DFT results

compound & symmetry & system & method & remark & result & measured \\
\hline
C49 ZrSi$_{2}$ & - & under +1.2% of biaxial strain in the (001) plane & PBE & - & unit-cell edge length a 3.750 angstrom; b 14.98 angstrom; lattice constant c 3.653 angstrom & ZrSi2 (Cmcm): a = 3.698, b = 14.761, c = 3.665 Å (X-ray powder diffraction, on the paper's own axes) \\
HCdOCl & P6$_{3}$mc, no. 186 & neutral missing hydrogen atom, 32-atom cell & PBEsol & - & mean radial shift ⟨Δr⟩ of the defect's first neighbours (negative if inward) 0.095 angstrom; largest displacement magnitude among host-lattice atoms 0.095 angstrom & - \\
YB$_{6}$ & Pm$\bar{3}$m, no. 221 & neutral missing yttrium atom, 28-atom cell, Y-rich & PBEsol & doubtful: it includes the strain energy of another functional's geometry & defect formation energy 3.35 eV & - \\
ordered Hf$_{0.5}$Zr$_{0.5}$O$_{2}$ & I4$_{1}$/a, no. 88 & neutral missing oxygen atom, 24-atom cell, from the pure elements & r2SCAN & - & defect formation energy 6.50 eV & - \\